{"formula": "potassium tetrasilicate", "sg": "#2", "xc": "r2SCAN", "atomic volume [A^3/atom]": 16, "measured": "K2Si4O9 (P63/m): volume 12.00 Å³/atom (diffraction)"}
{"formula": "RbIn3S5", "sg": "#10", "xc": "r²SCAN+rVV10", "atomic volume [A^3/atom]": 25}
{"formula": "Tm2OS2", "sg": "#14", "xc": "r2SCAN", "atomic volume [A^3/atom]": 18}
{"formula": "Ga2Al4O9", "sg": "P-3c1", "xc": "PBEsol", "atomic volume [A^3/atom]": 9}
{"formula": "Ag2CdZn", "sg": "#123", "xc": "r²SCAN+rVV10", "atomic volume [A^3/atom]": 17}
{"formula": "La5O2NS4", "sg": "#12", "xc": "HSE06", "atomic volume [A^3/atom]": 22}
{"formula": "Tm7Ta8VC16", "sg": "#2", "xc": "r2SCAN", "atomic volume [A^3/atom]": 12}
{"formula": "tetragonal mercury oxide", "xc": "r2SCAN", "atomic volume [A^3/atom]": 14, "measured": "HgO (Imm2): volume 16.13 Å³/atom (diffraction)"}
{"formula": "Al2SeO6", "sg": "#58", "xc": "r²SCAN+rVV10", "atomic volume [A^3/atom]": 9}
{"formula": "Cu2MgSiSe3S", "sg": "Cm", "xc": "HSE06", "atomic volume [A^3/atom]": 21}
{"formula": "Ag2SnTe3", "sg": "#9", "xc": "r2SCAN", "atomic volume [A^3/atom]": 34}
{"formula": "Cd4ZnO5", "sg": "R3m", "xc": "r2SCAN", "atomic volume [A^3/atom]": 15}
{"formula": "Lu17Al6TcO36", "sg": "#1", "xc": "PBE0", "atomic volume [A^3/atom]": 12}
{"formula": "GeSiS4", "sg": "#14", "xc": "r2SCAN", "atomic volume [A^3/atom]": 28}
{"formula": "lithium dysprosium tungstate", "sg": "#13", "xc": "r2SCAN", "atomic volume [A^3/atom]": 12}
{"formula": "SnAs3", "sg": "R-3m", "xc": "r²SCAN+rVV10", "atomic volume [A^3/atom]": 24}
{"formula": "Ti5ZnGa3", "sg": "P63/mcm", "xc": "r2SCAN", "atomic volume [A^3/atom]": 16}
{"formula": "Li2SrI4", "sg": "#12", "xc": "r²SCAN+rVV10", "atomic volume [A^3/atom]": 38}
{"formula": "Bi5Ga2O12", "sg": "#12", "xc": "r2SCAN", "atomic volume [A^3/atom]": 14}
{"formula": "Zn5Te4Se", "sg": "#44", "xc": "r²SCAN+rVV10", "atomic volume [A^3/atom]": 27}
{"formula": "spinel ZnIn2O4", "sg": "Fd-3m", "xc": "r²SCAN+rVV10", "atomic volume [A^3/atom]": 13}
{"formula": "HfTa3Co2", "sg": "#42", "xc": "r2SCAN", "atomic volume [A^3/atom]": 16}
{"formula": "BiPdS", "sg": "#198", "xc": "r²SCAN+rVV10", "atomic volume [A^3/atom]": 21}
{"formula": "In5SnSb3Te", "sg": "#1", "xc": "r²SCANh", "atomic volume [A^3/atom]": 35}